Compound & Space group & System & Method & Remark & Result & observed \\
\hline
CaTcF₆ & P312 & - & DFT-PBEsol & doubtful: the average over energy may be far from the value at the Fermi level itself, and can even change the other way & mean density of states in a window of roughly ±0.2 eV centred on E_F 1.998 states/eV per atom & - \\
Zr₂Co₂Li & Immm & -1% uniaxial strain parallel to [010] & DFT-PBEsol & doubtful: the average over energy may be far from the value at the Fermi level itself, and can even change the other way & mean density of states in a window of roughly ±0.2 eV centred on E_F 0.800 states/eV per atom & - \\
Ba₂Ag₄InSi₃ & P4̄m2 & - & MS-B86bl & - & mean density of states in a window of roughly ±0.2 eV centred on E_F 0.466 states/eV per atom & - \\
A15 Nb₃In & - & under biaxial strain of -2% in the (001) plane & DFT-r2SCAN & - & mean density of states in a window of roughly ±0.2 eV centred on E_F 1.338 states/eV per atom; energy difference ΔE with respect to the unstrained lattice 11.52 meV/atom; mean in-plane stress σ_∥ (positive = tensile) -5.088 GPa & - \\
PdPt₄ & C2/m & under 4 GPa & DFT-PBEsol & - & mean density of states in a window of roughly ±0.2 eV centred on E_F 1.795 states/eV per atom & - \\
MgFePd₆ & P4/mmm & +2% biaxial strain in (001), no Poisson relaxation & DFT-r2SCAN & - & mean density of states in a window of roughly ±0.2 eV centred on E_F 0.760 states/eV per atom; DOS spin polarization near E_F -31.03 %; largest local magnetic moment (spin contribution) 3.484 μ_B & - \\
Ru₂CuAl₄ & R3̄m & - & DFT-PBEsol & - & mean density of states in a window of roughly ±0.2 eV centred on E_F 0.279 states/eV per atom & - \\
Co₂NiPd & P2₁/m & - & DFT-r2SCAN & - & mean density of states in a window of roughly ±0.2 eV centred on E_F 0.971 states/eV per atom; DOS spin polarization near E_F -74.49 %; largest local magnetic moment (spin contribution) 1.981 μ_B & - \\
Ni₂SnCuIn₂ & P6̄m2 & - & DFT-r2SCAN & - & mean density of states in a window of roughly ±0.2 eV centred on E_F 0.550 states/eV per atom & - \\
PdCd & Pm3̄m & - & DFT-PBEsol & - & mean density of states in a window of roughly ±0.2 eV centred on E_F 0.398 states/eV per atom & - \\
face-centered cubic nickel & - & -0.75% uniaxial strain parallel to [111] & vdW-DF-cx & - & mean density of states in a window of roughly ±0.2 eV centred on E_F 1.692 states/eV per atom; Fermi-surface average of v_F 2.822 10⁵ m/s; DOS spin polarization near E_F -79.93 %; largest local magnetic moment (spin contribution) 0.616 μ_B; energy difference ΔE with respect to the unstrained lattice 0.624 meV/atom; σ (uniaxial, tension positive) -2.585 GPa & unstrained Ni (Fm-3m): ordered moment 0.6 μB (for Ni, reduced to saturation at 0 K) \\
AgIn & P6/mmm & - & DFT-r2SCAN & - & mean density of states in a window of roughly ±0.2 eV centred on E_F 0.338 states/eV per atom & - \\